DFT results

Formula  Space group  Case  Theory  Remark  Workfunction [eV]  experimental value
L12 Fe3Ni  Pm-3m  (111) surface, 4.0 Å film  DFT (PBEsol)  -  5.0  -
Cu  Fm-3m  (111)-oriented surface, 10.3-Å-thick slab  DFT-LDA  -  5.2  work function 4.9 eV (fcc, (111) face, STM local work function spectroscopy)
CsCl-type MnV  -  (110)-oriented surface, 10.1-Å-thick slab  DFT (PBE)  doubtful  4.7  -
RuCoPtNi  P4mm  (110)-oriented surface, 5.6-Å-thick slab  r2SCAN meta-GGA  doubtful  5.0  -
NiCu5  -  (010)-cut slab, around 11 angstroms thick, outermost copper swapped out for gold  PW91  -  5.1  -
HfZrSnSe6  P312  two-dimensional crystal, 3 layers thick  optB88-vdW  doubtful  5.9  -
FeCoNi2B2  Fmm2  (110)-oriented surface, 7.2-Å-thick slab  DFT (PBEsol)  -  4.7  -
NbWSe4  C2/m  sheet, 2 layers  r2SCAN meta-GGA  -  5.6  -
Fe  -  (111)-cut slab, around 8 angstroms thick, outermost iron swapped out for silver  PW91  -  4.2  -
Ge2MoCrTe6  R3  two-dimensional crystal, 2 layers thick  PBE+D3(BJ)  -  4.8  -
tetragonal FeTe  P4/nmm  two-dimensional crystal, 2 layers thick  DFT (PBEsol)  -  4.3  FeTe (P4/nmm): work function 4.43 eV (film, 10 layers, (001) face, UPS)
In3GaSe3S  -  Pb substituting for In (next to 1 In and 3 Se) in a sheet, 16.7% Pb  DFT (PBE)  doubtful  4.5  -
ordered Sc0.5In0.5N  P4/mmm  (110)-oriented surface, 4.6-Å-thick slab  DFT (PBE)  -  3.9  -
PdNiSi2  P2_1/m  (001)-oriented surface, 17.8-Å-thick slab  DFT (PBE)  -  4.6  -
CGeSi6  P3m1  (11-20)-oriented surface, 5.5-Å-thick slab  DFT (PBEsol)  -  4.9  -
HfZr2N3  P-3m1  (10-10)-oriented surface, 11.1-Å-thick slab  DFT (PBEsol)  -  3.8  -